At the r²SCAN level, defect chalcopyrite CdIn₂Te₄ shows a volume of 36.4 Å³ per atom. As measured, it has a volume of 34.10 Å³/atom (diffraction).

According to r²SCAN+U, 9R-CsCoF₃ has a volume of 16.7 Å³ per atom. As measured, CsCoF3 (R-3m) has a volume of 16.69 Å³/atom (diffraction).

At the r²SCAN+rVV10 level, Mn₂OSe [P4/mmm, no. 123] shows a volume of 15.6 Å³ per atom.

According to GGA-PBE, europium gold arsenide (Eu₂AuAs) [Fm3̄m, no. 225] has a volume of 25.9 Å³ per atom.

At the r²SCAN level, ilmenite NiTiO₃ [R3̄, no. 148] shows a volume of 10.0 Å³ per atom. When it is measured, the volume is 10.11 Å³/atom (diffraction).

At the r²SCAN level, Fe3Se4 [P-42m] shows a volume of 24.6 Å³ per atom. When Fe3Se4 (C2/m) is measured, the volume is 17.70 Å³/atom (diffraction).

According to r²SCAN+rVV10, Na₂H₄TeO₆ [Fdd2, no. 43] has a volume of 9.8 Å³ per atom.

According to r²SCAN+rVV10, HeAlF₃ [Fd3̄m, no. 227] has a volume of 11.3 Å³ per atom.

At the rev-vdW-DF2 level, potassium molybdenum oxide (KMoO₃) [Pm3̄m, no. 221] shows a volume of 12.1 Å³ per atom.

At the r²SCAN+U level, Sr₂MnReO₆ double perovskite shows a volume of 12.8 Å³ per atom.

According to r²SCAN, the Sc-Fe-Ga compound Sc₂FeGa [Fm3̄m, no. 225] has a volume of 18.0 Å³ per atom.

At the r²SCAN+rVV10 level, HfOSe [R3̄m, no. 166] shows a volume of 17.7 Å³ per atom.

At the r²SCAN level, Ni₆Ge₂P [P6̄, no. 174] shows a volume of 11.6 Å³ per atom.

At the r²SCAN+D4 level, As₂O₃ [P321, no. 150] shows a volume of 17.9 Å³ per atom. As measured, As2O3 (P21/c) has a volume of 15.74 Å³/atom (diffraction).

According to GGA-PBE, calcium osmium boride (CaOs₄B₄) [P4₂/n, no. 86] (nonmagnetic calculation) has a volume of 12.8 Å³ per atom.

According to GGA-PBE, Rh2GeS3 [P21] has a volume of 16.1 Å³ per atom.

According to r²SCAN, Li₁₇PO₇ [I4mm, no. 107] has a volume of 9.0 Å³ per atom.

According to r²SCAN, nickel gallium germanide (NiGaGe) [F4̄3m, no. 216] has a volume of 14.8 Å³ per atom.

At the r²SCAN+rVV10 level, TiBr3 [P-1] shows a volume of 28.1 Å³ per atom. Experiment gives TiBr3 (P-1) a volume of 27.89 Å³/atom (diffraction).

At the r²SCAN level, ordered Sn₀.₁Ge₀.₉ [I4̄, no. 82] shows a volume of 23.9 Å³ per atom.

At the GGA-PBE level, potassium hafnium phosphide (K₂HfP₂) [Ibam, no. 72] shows a volume of 32.1 Å³ per atom.

At the r²SCAN+rVV10 level, potassium silver bromide (KAg₂Br₃) [Immm, no. 71] shows a volume of 28.3 Å³ per atom.

According to r²SCAN+rVV10, TaCCl₆F₂ [P1, no. 1] has a volume of 23.1 Å³ per atom.

At the GGA-PBE level, Zn₄N₂IBr [Pmc2₁, no. 26] shows a volume of 19.6 Å³ per atom.

According to r²SCAN+rVV10, lithium gadolinium hydride (Li₃GdH₆) [R3̄, no. 148] has a volume of 10.8 Å³ per atom.

According to HSE, BaTlGeH [P3m1, no. 156] has a volume of 24.6 Å³ per atom.

According to HSE, barium technetium oxide (BaTcO₃) [Pm3̄m, no. 221] has a volume of 13.0 Å³ per atom.

According to r²SCAN+U, sodium beryllium titanium chloride (NaBeTiCl₇) [P1̄, no. 2] (nonmagnetic calculation) has a volume of 29.2 Å³ per atom.

At the r²SCAN level, Zr3Nb2GaAl3 [P63/mcm] shows a volume of 18.5 Å³ per atom.

According to HSEsol, rubidium thallium fluoride (RbTl₄F₅) [I4/m, no. 87] has a volume of 21.4 Å³ per atom.

According to r²SCAN, potassium palladium indium telluride (KPd₂InTe₄) [I4̄2m, no. 121] has a volume of 31.1 Å³ per atom.

According to r²SCAN, uranium tungsten carbide (UWC₂) [Pnma, no. 62] has a volume of 12.7 Å³ per atom.